Computed values

tetragonal AlAgTa2 [I4/mmm]; GGA-PBEsol; electronic DOS in a window of about ±0.2 eV centered on the Fermi energy: 0.630 states/eV per atom; shear modulus (VRH average): 44.87 GPa; Young's modulus (Voigt–Reuss–Hill average): 123.9 GPa; c11: 200.0 GPa; c12: 193.6 GPa; c13: 132.9 GPa
W3TaRh2 [Fmm2]; PET-MAD-S 1.6 (machine-learned potential); shear modulus (VRH average): 80.66 GPa; Young's modulus (Voigt–Reuss–Hill average): 219.4 GPa; Hill-averaged Poisson ratio: 0.360; vL (polycrystal): 4.775 km/s; transverse sound velocity vt of the polycrystalline aggregate: 2.234 km/s; θD from elastic constants: 296.7 K
tetragonal AlAgSiSe4 [I-4], uniaxial [001] strain of +2%, laterally clamped; GGA-PBEsol; lowest zone-center optical phonon frequency (negative if imaginary): 51.90 1/cm; orientationally averaged electronic relative permittivity εr,∞: 7.482; polarization-averaged long-wavelength refractive index: 2.735; refractive index difference ne − no: -0.022
rhombohedral InCdAsS [R3m]; GGA-PBEsol; c44: 18.82 GPa; Hill-averaged Poisson ratio: 0.331; vL (polycrystal): 4.089 km/s; transverse sound velocity vt of the polycrystalline aggregate: 2.053 km/s; θD from elastic constants: 229.9 K
monoclinic ordered Ge0.2Si0.8 [C2/m]; DFT-LDA; enthalpy of formation: 0.01 eV per atom
monoclinic Ga5AlN3P3 [Cm]; BEEF-vdW; electronic DOS in a window of about ±0.4 eV centered on the Fermi energy: 0.081 states/eV per atom; E_mix (ref. Al2NP and Ga2NP, both R3m): 13.40 meV/atom
geikielite (MgTiO3) [R-3], +1% biaxial strain in the (11-20) plane; r²SCAN; total energy per atom referenced to zero strain: 2.022 meV/atom; avg. in-plane stress (+ = tension): 3.122 GPa
orthorhombic InZnY2 [Amm2]; HSE12; atomic volume: 25.9 Å³/atom
orthorhombic CoVZr [Imma]; GGA-PBEsol (remark: doubtful: the cell and its end members may not have kept one structure); E_mix (ref. V2Co and Zr2Co, both I4/mcm): -71.33 meV/atom
orthorhombic Zn3HgCdS5 [Imm2]; r²SCAN; calculated density: 5.090 g/cm³; nearest-neighbor distance averaged over all atoms: 2.385 Å; length of lattice vector a: 3.926 Å; b: 3.926 Å; cell parameter along the c axis: 28.34 Å; mean S-site bond distance (CN = 4): 2.424 Å
trigonal BiCdRbI6 [P312], under 1.5 GPa pressure; r²SCAN+D3(BJ)-ATM; calculated electronic band gap: 2.98 eV
La2GaSe [R-3m]; SOGGA; enthalpy of formation: -1.17 eV per atom
TaRuFe4 [F-43m]; MACE-MPA-0 (machine-learned potential); shear modulus (VRH average): 78.87 GPa; Young's modulus (Voigt–Reuss–Hill average): 203.5 GPa; c11: 257.1 GPa; c12: 113.7 GPa; c44: 84.01 GPa; Hill-averaged Poisson ratio: 0.290
rhombohedral ordered PbS0.8Te0.2 [R-3m], biaxial ε∥ = +1%, (11-20) plane; GGA-PBEsol; total energy per atom referenced to zero strain: 1.712 meV/atom; avg. in-plane stress (+ = tension): 0.997 GPa
hexagonal AuCaGe [P6_3/mmc]; HISS+SOC; calculated electronic band gap: 0.00 eV
cubic YAgMgCa [F-43m], uniaxial [110] strain of +3.6%, laterally clamped; r²SCAN; nearest-neighbor distance averaged over all atoms: 3.238 Å; distance from silver to the closest atom in its first coordination shell: 3.226 Å; largest Ag–ligand distance in the first coordination shell: 3.341 Å
monoclinic Ag6Si [C2/m]; GGA-PBEsol (remark: without LO-TO splitting); highest phonon wavenumber at q = 0 (without LO–TO splitting): 275 1/cm
tetragonal Pt8Co [I4/mmm], biaxial ε∥ = -0.75%, (001) plane; DFT-LDA; electronic DOS in a window of about ±0.2 eV centered on the Fermi energy: 1.482 states/eV per atom; spin polarization near the Fermi level: -35.17 %; maximum atom-resolved spin moment: 2.047 μB
tetragonal AuKSe2 [P4/mbm], biaxial ε∥ = -2%, (100) plane; PET-MAD-S 1.6 (machine-learned potential); atomic volume: 27.3 Å³/atom [expt.: unstrained AuKSe2 (P4/mbm): volume = 27.16 Å³/atom (diffraction)]
triclinic InZn3AgS5 [P1], under 4 GPa pressure; HSE; calculated minimum direct band gap: 2.607 eV
monoclinic ZnIn5 [C2/m]; GGA-PBEsol; electronic DOS in a window of about ±0.2 eV centered on the Fermi energy: 0.389 states/eV per atom; ħω_p (directional average): 9.896 eV; orientation-averaged ρλ product: 7.742 10⁻¹⁶ Ω m²
trigonal AlNb2MoC2 [P3m1]; GGA-PBEsol (remark: without LO-TO splitting); highest phonon wavenumber at q = 0 (without LO–TO splitting): 689 1/cm
tetragonal TaRb2CsTe4 [I-42m]; r²SCANh; calculated electronic band gap: 2.14 eV
orthorhombic Zn4CdMgSe2Te4 [C222], [100], [010] shear strain component = +1.2%; mBJ; calculated electronic band gap: 2.28 eV
hexagonal Ir3Rh3V2 [P-6m2]; r²SCAN; electron-phonon resistivity at 300 K: 12.2 uOhm cm
rock-salt magnesium selenide, -1.2% uniaxial strain parallel to [001]; DD-r²SCANH; calculated minimum direct band gap: 4.262 eV [expt.: unstrained MgSe (zinc blende, F-43m): band gap = 4.05 eV (300 K)]
orthorhombic indium(II) sulfide (InS) [Pnnm]; GGA-PBEsol; lowest zone-center optical phonon frequency (negative if imaginary): 40.44 1/cm; orientationally averaged electronic relative permittivity εr,∞: 10.55; polarization-averaged long-wavelength refractive index: 3.248
K6Ag2IBr3 [C2]; HSE; calculated minimum direct band gap: 2.375 eV
Mg3ZnO4 [Imm2]; GGA-PBEsol; enthalpy of formation: -2.43 eV per atom
Fe3Al [Fm-3m], +2% biaxial strain in the (001) plane; HSE12s (remark: doubtful: the cells may be in different spin or electronic states, so their differences needn't come from the stated change); net magnetic moment μ: 2.21 μB per atom [expt.: unstrained Fe3Al (Fm-3m): saturation moment per atom = 1.3 μB]
trigonal C5Ge4Si3 [P3m1]; GGA-PBEsol; electronic DOS in a window of about ±0.4 eV centered on the Fermi energy: 0.192 states/eV per atom
rhombohedral Sb3Te2 [R-3m]; GGA-PBEsol; enthalpy of formation: -0.05 eV per atom